Calculated properties

When NaCl-type tin monophosphide ([001] axis strained uniaxially by -1.5%) is calculated with PBEsol, the volume is 20.8 Å³ per atom.

We ran PET-OMat-S (machine-learned potential) on ScInAlN₃ (I4mm, #107) ((001) biaxial strain, ε = +0.5%) and found that its volume is 11.3 Å³ per atom.

Measurements on unstrained ZnS (P63mc) find a volume of 19.81 Å³/atom (diffraction). We ran PET-OMat-S (machine-learned potential) on wurtzite ZnS (P63mc) (+2% biaxial strain in the (10-10) plane) and found that its volume is 20.7 Å³ per atom.

When Pb₂CoZnO₄ (P4/mmm, #123) is calculated with PBEsol, the volume is 14.7 Å³ per atom.

We ran PBE+D3(BJ) on TiPt₂Se₆ (P3̄m1, #164) and found that its volume is 20.5 Å³ per atom.

When Ti₃CN₂ (P3̄m1, #164) is calculated with PBE, the volume is 9.8 Å³ per atom.

We ran GFN1-xTB (tight binding) on In4N3As (Amm2) and found that its volume is 19.4 Å³ per atom.

We ran PBE on Fe₂Co₃Pd₃ (Pmmm, #47) and found that its volume is 13.0 Å³ per atom.